When thallium fluoride-II is calculated with rev-vdW-DF2, the volume is 21.5 A^3/atom. When TlF (Pbcm) is measured, the volume is 21.68 Å³/atom (diffraction).
We ran EAM (force field) on TaNiAl2 (space group I-4m2) (remark: doubtful: it relaxed to a cell whose proportions differ from the given one's by over 8%) and found that its volume is 15.2 A^3/atom.
When ordered AlAs0.2Sb0.2P0.6 (space group Pm) is calculated with PET-OMAD-S (machine-learned potential), the volume is 22.4 A^3/atom.
When TaWMo (space group Fmm2) is calculated with PET-MAD-S 1.6 (machine-learned potential), the volume is 16.5 A^3/atom.
We ran PBEsol on ordered Hf0.5Zr0.5N (space group Pmmn) and found that its volume is 11.6 A^3/atom.
We ran MACE-MPA-0 (machine-learned potential) on LuTiN2 (space group P4/mmm) and found that its volume is 11.5 A^3/atom.
When OsCoSb4 (space group P2/m) is calculated with LDA, the volume is 20.1 A^3/atom.
When Li2AgGe (space group R-3m) is calculated with SevenNet-l3i5 (machine-learned potential), the volume is 15.6 A^3/atom. Experiment gives it a volume of 15.20 Å³/atom (150 K, diffraction).